Ti2InGa (space group P4/mmm) by PET-OMat-S (machine-learned potential) (remark: without LO-TO splitting) => highest Γ-point phonon frequency 250 cm⁻¹
IrAl₅ (space group No. 47) by GGA-PBEsol (remark: without LO-TO splitting) => highest Γ-point phonon frequency 401 cm⁻¹
vacancy-ordered double perovskite cesium hexachloroplatinate(IV), under an applied pressure of 4 GPa by GGA-PBEsol (remark: without LO-TO splitting) => highest Γ-point phonon frequency 348 cm⁻¹ [lab value: Cs2PtCl6 (Fm-3m) at ambient pressure: highest zone-centre phonon = 335 cm⁻¹ (powder, Raman)]
KMg₂Cd₂P₃ (space group No. 166) by HSE (remark: without LO-TO splitting) => highest Γ-point phonon frequency 382 cm⁻¹
RbCrF₆ (space group No. 148) by HSE03 (remark: doubtful; without LO-TO splitting) => highest Γ-point phonon frequency 679 cm⁻¹
ordered ZnGe₀.₅Si₀.₅P₂ (space group No. 82) by r²SCAN (remark: without LO-TO splitting) => highest Γ-point phonon frequency 472 cm⁻¹
Al₂WO₆ (space group No. 162), (0001)-plane biaxial strain: -3.6% by r²SCAN (remark: without LO-TO splitting) => highest Γ-point phonon frequency 926 cm⁻¹
MnAl (space group Cmcm) by GGA-PBEsol (remark: without LO-TO splitting) => highest Γ-point phonon frequency 436 cm⁻¹
YNiGa (space group No. 194) by r²SCAN (remark: without LO-TO splitting) => highest Γ-point phonon frequency 225 cm⁻¹
LiLu2TaO6 (space group P21/c) by GGA-PBEsol (remark: without LO-TO splitting) => highest Γ-point phonon frequency 742 cm⁻¹
RuCuAl (space group No. 129) by r²SCAN (remark: without LO-TO splitting) => highest Γ-point phonon frequency 332 cm⁻¹
scandium orthotantalate (space group No. 109), cell parameters taken from IrTaO₄ by r²SCAN (remark: without LO-TO splitting) => highest Γ-point phonon frequency 883 cm⁻¹
tricarbon disulfide (space group No. 64), under an applied pressure of 2 GPa by PET-OMAD-S+D3(BJ) (machine-learned potential) (remark: doubtful: it relaxed to a cell whose proportions differ from the given one's by over 8%; without LO-TO splitting) => highest Γ-point phonon frequency 2170 cm⁻¹
Nb7Au (space group P4/mmm), at 16 GPa by r²SCAN (remark: without LO-TO splitting) => highest Γ-point phonon frequency 271 cm⁻¹
Cd5ZnS4Se2 (space group P3m1) by Stillinger-Weber (force field) (remark: without LO-TO splitting) => highest Γ-point phonon frequency 437 cm⁻¹
ordered K₀.₂₅Rb₀.₇₅HPo (space group No. 44) by PET-MAD-S 1.6 (machine-learned potential) (remark: without LO-TO splitting) => highest Γ-point phonon frequency 4314 cm⁻¹